Computed values

When Ge2Sb2Te5 (P-3m1) is measured, the formation enthalpy is -96.16 kJ/mol (layered tetradymite-like, 298 K, silver-saturated, extrapolated from 455-505 K, EMF of galvanic cells). According to r2SCAN+D4, hexagonal GST-225 has an E_form of -0.1 eV per atom.

According to r2SCAN+rVV10, a (01-18)-oriented surface of Sc4Sb3Se in R-3m has a workfunction of 3.9 eV.

At the r2SCAN+rVV10 level, a neutral Sb vacancy in Cu3SbTe4 in I-42m shows a change in net magnetic moment per vacancy of 0.00 μ_B.

According to r2SCAN, the (01-12) surface of In2S3 in R-3c has an adsorption energy of the undissociated CH4 molecule with the r²SCAN meta-GGA of -0.09 eV.

At the r2SCAN+rVV10 level, NaBaCa in P4/nmm shows an E_form of 0.0 eV per atom.

At the r2SCAN level, Ag4In in Pnma shows a ρ_calc of 10.02 g cm⁻³, a formation energy ΔEcp relative to the most competing phases of 1 meV/atom, an E_coh of 2.82 eV per atom and a D(EF) of 0.28 per eV per atom.

At the HSE06 level, Bi4As2S3 in P-3m1 shows a computed band gap Eg of 0.9 eV.

In the lab, PrVO3 (Pm-3m) shows a volume of 11.77 Å³/atom (diffraction). At the r2SCAN+rVV10 level, PrVO3 in Pnma shows an atomic volume of 12 Å³/atom.

According to r2SCAN, a (110)-oriented surface of AgCd2GaS4 in Pmn2_1 has an ionization potential (IP) of 6.0 eV.

At the r2SCAN level, CoAsP in P2_1/c shows a magnetic moment per atom of 0.0 μ_B/atom.

According to PET-MAD, a (001)-oriented surface of lanthanum monogermanide in Pnma has a machine learning force field (MLFF) energy of nondissociative NH3 adsorption at MLFF-relaxed geometries of -0.85 eV.

At the r2SCAN level, NaSbSe2 in I4_1/amd (nonmagnetic calculation) shows an E_form of -0.7 eV per atom.

According to r2SCAN, MnCu48Sn15 in Fmm2 (remark: the magnetic order is undecided) has a magnetic moment per atom of 0.1 μ_B/atom.

At the r2SCAN level, the (021) surface of Lu3BC3 in Cmcm shows a surface energy of 1.6 J m⁻².

At the r2SCANh level, WAl31Bi16P16 in C2 shows an atomic volume of 25 Å³/atom.

At the HSE06 level, Ag2CdSiTe2Se2 in C2 shows a computed direct band gap of 1.59 eV and a computed Eg^SOC of 1.43 eV.

According to HSE06, Cu2ZnSnSeS3 in P1 has a magnetic moment per atom of 0.0 μ_B/atom.

According to an optimally tuned hybrid (PBE-based, with a spin-orbit correction), chalcopyrite BeGeP2 has a computed Eg,dir − Eg,fund (OT hybrid functional) of 0.32 eV.

According to HSE06, Cs4AuCl in P2/m has a computed band gap Eg of 0.0 eV.

At the HSE06 level, SrAl2Ge2 in P-3m1 shows a computed band gap Eg of 0.0 eV.

According to r2SCAN, Zr4TaC5 in I4/mmm has a surface energy γ of the lowest-energy face in its most stable termination at the carbon-rich limit of 1.70 J m⁻².

At the r2SCAN+rVV10 level, Gd3InO6 in R-3 shows an atomic volume of 15 Å³/atom.

Experimentally, Cu6Sn5 (phase not stated) has a density of 8.27 g/cm³. At the r2SCAN level, monoclinic Cu6Sn5 shows a ρ_calc of 8.33 g cm⁻³, a formation energy ΔEcp relative to the most competing phases of 19 meV/atom, an E_coh of 3.59 eV per atom and a D(EF) of 0.30 per eV per atom.

At the r2SCAN+rVV10 level, SrY2O2 in I4/mmm (remark: the magnetic order is undecided) shows a magnetic moment per atom of 0.0 μ_B/atom.